Simulation summary

DFT (LDA) predicts that Zn$_3$Pb$_3$TeS$_2$Se$_3$ (P31m, No. 157) has an atomic volume of 27.9 Å³/atom. When unstrained AgF (Fm-3m) is measured, the volume is 14.89 Å³/atom (diffraction). DFT (LDA) predicts that B1 AgF (under biaxial strain of -0.5% in the (110) plane) has an atomic volume of 13.9 Å³/atom. SevenNet-l3i5+D3(BJ) (machine-learned potential) predicts that TiSr$_2$N$_2$Br$_2$ (I4/mmm, No. 139) (P = 5 GPa) has an atomic volume of 18.1 Å³/atom. PBE+D3 predicts that Ga4AlSb5 (I-4) has an atomic volume of 29.8 Å³/atom. DFT-PBEsol gives Cd$_2$MgSe$_3$ (P2$_1$, No. 4) (under uniaxial strain of -0.5% in the [010] direction) (remark: doubtful: it relaxed to a cell whose proportions differ from the given one's by over 8%) an atomic volume of 27.4 Å³/atom. Measurements on TiC (Fm-3m) find a volume of 10.13 Å³/atom (diffraction). PW91 predicts that rock-salt TiC has an atomic volume of 10.2 Å³/atom. SevenNet-0 (machine-learned potential) predicts that Ni$_2$CoFe (F-43m, No. 216) has an atomic volume of 11.0 Å³/atom. DFT-PBE gives CuAu$_2$Pd$_2$Co (Pm, No. 6) (under biaxial strain of -1% in the (001) plane) an atomic volume of 15.0 Å³/atom. MACE-MPA-0 (machine-learned potential) gives GaAlSc$_2$SiO$_8$ (Cm, No. 8) an atomic volume of 10.7 Å³/atom. rev-vdW-DF2 predicts that GeBi$_2$Sb$_2$Te$_7$ (P3m1, No. 156) has an atomic volume of 32.5 Å³/atom. DFT (LDA) gives ZnCaO$_2$ (P3m1, No. 156) an atomic volume of 13.9 Å³/atom. Stillinger-Weber (force field) predicts that Zn$_3$HgSe$_2$Te$_2$ (Pmm2, No. 25) has an atomic volume of 26.8 Å³/atom. WC predicts that ordered InAs$_{0.5}$Sb$_{0.5}$ (P-4m2, No. 115) has an atomic volume of 31.1 Å³/atom. r2SCAN+rVV10 gives CdPbSSe (R3m, No. 160) an atomic volume of 24.4 Å³/atom. Stillinger-Weber (force field) gives ZnHgCd$_4$S$_6$ (Cm, No. 8) (P = 3 GPa) an atomic volume of 23.0 Å³/atom. DFT-PBE predicts that AuCuSn2 (Pnnm) (+1.5% biaxial strain in the (100) plane) has an atomic volume of 22.1 Å³/atom. PET-OMAD-S (machine-learned potential) predicts that SnZn$_2$GeO$_6$ (R3, No. 146) (under biaxial strain of -1% in the (0001) plane) has an atomic volume of 10.5 Å³/atom. DFT-PBEsol gives Li3AsO4 (Pmn21) (+2.4% uniaxial strain along [001]) an atomic volume of 10.7 Å³/atom. r2SCAN+rVV10 gives HfGeTi2O8 (Pmm2) an atomic volume of 10.9 Å³/atom. As measured, unstrained AlSb (F-43m) has a volume of 28.86 Å³/atom (diffraction). SevenNet-0 (machine-learned potential) gives AlSb (under biaxial strain of +1.5% in the (001) plane) an atomic volume of 30.6 Å³/atom. r2SCAN+rVV10 gives NiPSe$_3$ (R3, No. 146) (under biaxial strain of +0.75% in the (0001) plane) an atomic volume of 21.6 Å³/atom. Measurements on Ag (P63/mmc) find a volume of 17.81 Å³/atom (diffraction). GFN1-xTB (tight binding) gives hcp Ag (P63/mmc) (started as hcp) an atomic volume of 18.9 Å³/atom. DFT-PBE predicts that Fe$_4$Dy$_2$LuGe$_4$ (Immm, No. 71) has an atomic volume of 17.1 Å³/atom. GFN1-xTB (tight binding) gives GaB5P6 (Cm) (+1.5% biaxial strain in the (001) plane) an atomic volume of 14.0 Å³/atom. DFT-PBEsol predicts that orthorhombic Cu$_3$Ge has an atomic volume of 12.3 Å³/atom. PBE+U predicts that MgMn5O8 (C2) has an atomic volume of 11.6 Å³/atom. SevenNet-l3i5 (machine-learned potential) predicts that GeSb$_2$S$_4$ (R-3m, No. 166) has an atomic volume of 23.7 Å³/atom. PET-OMAD-S (machine-learned potential) predicts that SnGeSi (Pmm2, No. 25) (under uniaxial strain of +1.5% in the [001] direction) has an atomic volume of 25.5 Å³/atom. Measurements on PbO (P4/nmm) find a volume of 19.84 Å³/atom (diffraction). rev-vdW-DF2 gives alpha-PbO (P4/nmm, No. 129) an atomic volume of 20.5 Å³/atom. In experiments on SnTe (Fm-3m), the volume is 31.11 Å³/atom (diffraction). optB88-vdW predicts that rock-salt SnTe has an atomic volume of 34.3 Å³/atom. SCAN gives IrCo$_2$ (I4/mmm, No. 139) (P = 10 GPa) an atomic volume of 11.3 Å³/atom. MACE-MPA-0 (machine-learned potential) predicts that Nb4As2O (P-6m2) has an atomic volume of 16.4 Å³/atom.